At the r2SCAN+D4 level, As at the Se position (AsSe) (site 1 of 4) in In3 S1 Se2 in P3m1, no. 156 (substituted fraction x = 1/12) (remark: doubtful: the cells may be in different spin or electronic states, so their differences needn't come from the stated change) shows a calculated widest gap near the Fermi level of 0.670 eV.

According to DD-RSH-CAM, a neutral vacancy on the Ta sublattice (VTa) (next to 3 N and 3 O) in N1 O2 Sr1 Ta1 in Pm, no. 6 (supercell of 30 atoms) has a calculated widest gap near the Fermi level of 1.887 eV, a calculated gap between filled and empty levels of 1.887 eV, a net spin moment of the cell of 1 μB and a largest spin moment on one atom of 0.369 μB. As measured, undoped N1 O2 Sr1 Ta1 (tetragonal perovskite, I4/mcm) has a band gap of 2.1 eV (powder, diffuse reflectance).

At the HSE06 hybrid DFT level, neutral antisite P on the Sb sublattice (PSb) (site 1 of 4) in Al3 In2 P1 Sb4 in Imm2, no. 44 (supercell of 50 atoms) shows a calculated widest gap near the Fermi level of 0.985 eV and a calculated gap between filled and empty levels of 0.985 eV.

At the HSE06 hybrid DFT level, the neutral Fe self-interstitial (Fe_{i}) in Fe2 O4 Y1 in C2/m, no. 12 (supercell of 28 atoms) shows a calculated widest gap near the Fermi level of 1.109 eV, a calculated gap between filled and empty levels of 1.109 eV, a net spin moment of the cell of 4 μB and a largest spin moment on one atom of 3.875 μB.